DFT results

PET-MAD-S 1.6 (machine-learned potential) run on tetragonal TiZrPb2O6 (P4mm), -1.2% (110) biaxial strain finished: strain-induced change in total energy = 2.668 meV per atom, direction-averaged in-plane stress σ_ip (positive for tension) = -2.666 GPa
rigid-ion Morse (force field) run on orthorhombic ordered Sn0.5Si0.5O2 (Cmmm), -0.5% (010) biaxial strain finished: strain-induced change in total energy = 1.109 meV per atom, direction-averaged in-plane stress σ_ip (positive for tension) = -3.553 GPa
r2SCAN meta-GGA run on hexagonal Pt6MoNb (P-6m2), at the lattice parameters of NbMoCo6 finished: average nearest-neighbour interatomic distance = 2.501 Å, average of the 12 shortest interatomic distances from the Pt site = 2.528 Å
GFN1-xTB (tight binding) run on W3NbS8, 2D sheet, uniaxial strain of +2.4% parallel to the shortest primitive vector, no Poisson relaxation finished: electronic density of states near the Fermi level (within about 0.2 eV) = 0.496 states/eV per atom, strain-induced change in total energy = 4.791 meV per atom, uniaxial stress (tension positive) = 2.143 N/m
GGA-PBE run on tetragonal Na2Si2O5 (P4/mmm) (remark: without LO-TO splitting) finished: highest optical phonon frequency at Γ = 967 cm^-1
SevenNet-l3i5 (machine-learned potential) run on orthorhombic CuMg2O3 (Immm) finished: formation energy per atom = -1.91 eV atom⁻¹
GGA-PBEsol run on tetragonal Hf2BiNaO6 (P4mm) finished: calculated lowest direct band-gap energy E_dir = 2.636 eV
EAM (force field) run on orthorhombic AgMo4 (Fmmm) (remark: without LO-TO splitting) finished: highest optical phonon frequency at Γ = 275 cm^-1
rigid-ion Morse (force field) run on orthorhombic SnTiBa2O6 (Pmm2), -2.4% (100) biaxial strain (remark: doubtful) finished: V/N = 13.1 Å³ per atom
rev-vdW-DF2 run on orthorhombic GeS (Pnma), under uniaxial strain of -1% in the [010] direction finished: strain-induced change in total energy = 0.306 meV per atom, uniaxial stress σ (positive in tension) = -0.539 GPa
AM05 run on rhombohedral AlInLaScO6 (R3) (remark: doubtful: it includes the strain energy of another functional's geometry) finished: formation energy per atom = -2.82 eV atom⁻¹
GGA-PBE run on monoclinic ordered Sn0.25Si0.75 (P2_1/m), at the lattice parameters of GeSi3 (remark: doubtful) finished: electronic density of states near the Fermi level (within about 0.4 eV) = 0.130 states/eV per atom
PBE+U run on tetragonal TaFeO4 (I4_1md) finished: lattice constant a = 6.692 Å, c = 6.136 Å
mBJ run on orthorhombic TiSnSi2O8 (Pmmm) finished: effective mass of electrons = 1.12 m0
PET-OMat-S (machine-learned potential) run on tetragonal ordered Sn0.0625Ge0.0625Si0.875 (P-42m) (remark: without LO-TO splitting) finished: highest optical phonon frequency at Γ = 487 cm^-1
DFT-LDA run on cubic Al4CaMgO8 (F-43m) (remark: doubtful) finished: hole effective mass (harmonic mean over directions) = 3.562 m0
PBE+D3(BJ) run on trigonal VHf2Se3Te3 (P3m1) finished: magnetization M = 0.13 μB per atom
GGA-PBE run on trigonal ordered Mg0.5Zn0.5Se (P3m1), +2.4% (0001) biaxial strain (remark: without LO-TO splitting) finished: highest optical phonon frequency at Γ = 270 cm^-1
r2SCAN meta-GGA run on HfTiNb2Si4 (Pm) finished: V/N = 15.6 Å³ per atom
GGA-PBEsol run on CdSnSi2O6 (C2/c), +1.2% biaxial strain in the (001) plane finished: calculated lowest direct band-gap energy E_dir = 3.042 eV
PW91 run on CeMg2Si2-type Pd2BaAs2 finished: electronic density of states near the Fermi level (within about 0.2 eV) = 0.399 states/eV per atom
GGA-PBEsol run on rhombohedral MoNaO2 (R-3m), (11-20)-plane biaxial strain: +1.5%, cell clamped out of plane finished: average nearest-neighbour interatomic distance = 2.174 Å, shortest O–X distance (X in the first shell) = 2.127 Å, maximum first-shell bond length around oxygen = 2.334 Å
PBE+D3(BJ) run on hexagonal SnO2 (P6_3mc), +4.5% (0001) biaxial strain finished: lattice constant a = 3.377 Å, theoretical density = 6.267 g/cm^3, average nearest-neighbour interatomic distance = 2.157 Å, shortest Sn–X distance (X in the first shell) = 2.150 Å, maximum first-shell bond length around tin = 2.171 Å, out-of-plane strain ε_⊥ for the (0001) orientation = -8.159 % [expt.: unstrained SnO2 (tetragonal, P42/mnm): density 7 g/cm³]
GW (G0W0@PBE) run on hexagonal ordered W0.5Mo0.5S2 (P-6m2) finished: calculated band-gap energy = 1.29 eV [expt.: W0.5Mo0.5S2 (alloy, P63/mmc): band gap 1.4 eV (photoluminescence at ambient conditions)]
DFT-LDA run on δ-MoN (P63mc), +2.25% biaxial strain in the (0001) plane finished: electronic density of states near the Fermi level (within about 0.4 eV) = 0.381 states/eV per atom, strain-induced change in total energy = 19.16 meV per atom, direction-averaged in-plane stress σ_ip (positive for tension) = 13.28 GPa
PBE+U run on monoclinic Ti3NiTlO8 (Cm) finished: formation energy per atom = -2.70 eV atom⁻¹
GGA-PBE run on tetragonal Ni3Fe3CoMn (P-4m2), at the lattice parameters of MnCoPt3Ni3 finished: electronic density of states near the Fermi level (within about 0.2 eV) = 1.154 states/eV per atom, spin polarization near E_F = -66.69 %, largest atomic spin magnetic moment = 3.442 μB
HSE06 hybrid DFT run on monoclinic Ge2SiN4 (Pm), under uniaxial strain of -2% in the [010] direction finished: calculated band-gap energy = 4.78 eV
HSE06 hybrid DFT run on orthorhombic GaAgSeTe (I2_12_12_1) finished: calculated band-gap energy = 1.26 eV
PBE+U run on hexagonal KSi3VO9 (P-6c2) finished: V/N = 13.6 Å³ per atom
r2SCAN meta-GGA run on tetragonal ordered Si0.5Sn0.5 (I-4m2), at 4 GPa finished: electronic density of states near the Fermi level (within about 0.2 eV) = 0.365 states/eV per atom, Fermi velocity averaged over the Fermi surface = 13.08 10⁵ m/s
GGA-PBEsol run on 2H-InCuO2, -2.4% (0001) biaxial strain (remark: doubtful) finished: shortest O–X distance (X in the first shell) = 1.841 Å, maximum first-shell bond length around oxygen = 1.841 Å